HISS gives orthorhombic CdZnPt4Sc2 [Cmmm] a volume per atom of 16.2 Å3/atom.
DFT (PBEsol) gives trigonal Al3In3NP5 [P3m1] (+1% uniaxial strain along [1-100]) a volume per atom of 21.2 Å3/atom.
In experiments on Ga2Sc (Imma), the volume is 18.06 Å³/atom (diffraction). HSE03 predicts that hexagonal Ga2Sc [P6/mmm] has a volume per atom of 17.6 Å3/atom.
DFT-LDA gives double perovskite strontium aluminum tantalate (+1.2% uniaxial strain along [001]) a volume per atom of 11.5 Å3/atom.
PET-MAD-S 1.6 (machine-learned potential) gives trigonal MoSi5C6 [P3m1] a volume per atom of 10.7 Å3/atom.
When unstrained AgGaS2 (I-42d) is measured, the volume is 21.15 Å³/atom (diffraction). DFT (PBEsol) gives chalcopyrite silver gallium disulfide [I-42d] (-1.5% biaxial strain in the (110) plane) a volume per atom of 20.6 Å3/atom.
In the lab, TiGe2 (Fddd) shows a volume of 15.97 Å³/atom (diffraction). PET-OMat-S (machine-learned potential) predicts that TiSi2-type titanium digermanide has a volume per atom of 16.2 Å3/atom.
Measurements on InP (F-43m) find a volume of 25.41 Å³/atom (diffraction). WC predicts that wurtzite indium monophosphide has a volume per atom of 25.3 Å3/atom.
DFT (PBEsol) predicts that Ti2TaCd [Fm-3m] has a volume per atom of 17.1 Å3/atom.
DFT (PBEsol) predicts that monoclinic ordered Cs0.4Li0.6I [C2/m] has a volume per atom of 37.3 Å3/atom.
HSE06 hybrid DFT gives Sn2Si3 [Imm2] a volume per atom of 25.5 Å3/atom.
r²SCAN+rVV10 predicts that orthorhombic ordered Ta1.5Nb0.5W [Cmm2] has a volume per atom of 17.1 Å3/atom.
HSE06 hybrid DFT predicts that rhombohedral PtRbCsH2 [R3m] has a volume per atom of 30.9 Å3/atom.
r2SCAN meta-GGA predicts that Y4SnGe3 [Cm] has a volume per atom of 24.0 Å3/atom.
PET-OMat-S (machine-learned potential) predicts that monoclinic ScRbGeBr2Cl4 [C2] has a volume per atom of 34.2 Å3/atom.
DFT (PBEsol) predicts that orthorhombic Zn2LiNaK2Se4 [C222] has a volume per atom of 23.9 Å3/atom.